Simulation summary

crystal	space group	theory	result	observed
L21 Co2FeSi	-	optB86b-vdW	m_spin(Co) 1.34 μ_B; m_spin(Fe) 2.75 μ_B	ordered moment = 1.2 μB (L2_1 full Heusler, for Co, 300 K, XMCD at L2), ordered moment = 2.6 μB (L2_1 full Heusler, for Fe, 300 K, XMCD at L2)
L12-ordered CoPt3	-	PBE0	m_spin(Co) 2.51 μ_B; m_spin(Pt) 0.37 μ_B	ordered moment = 1.64 μB (for Co, polarized neutron diffraction), ordered moment = 0.26 μB (L1_2 ordered, for Pt, bulk, chemically ordered, polarized neutron scattering)
spinel cobalt(II,III) sulfide	-	OFR2	m_spin(Co) 1.45 μ_B	-
RbCoF3 (rubidium cobalt trifluoride)	Pm-3m	revPBE	m_spin(Co) 2.55 μ_B	RbCoF3 (phase not stated): ordered moment = 3 μB (for Co, 4.2 K)
rock-salt cobaltous oxide	Fm-3m	optB86b-vdW	m_spin(Co) 2.31 μ_B	ordered moment = 3.864 μB (for Co, 100 K, neutron powder diffraction)
trirutile cobalt(II) tantalate	-	r2SCAN+D3	m_spin(Co) 2.58 μ_B	-
stannite copper cobalt tin sulphide	-	r2SCAN+D3	m_spin(Co) 2.21 μ_B	-
CoNb2O6	Pbcn	r2SCAN+U	m_spin(Co) 2.61 μ_B	-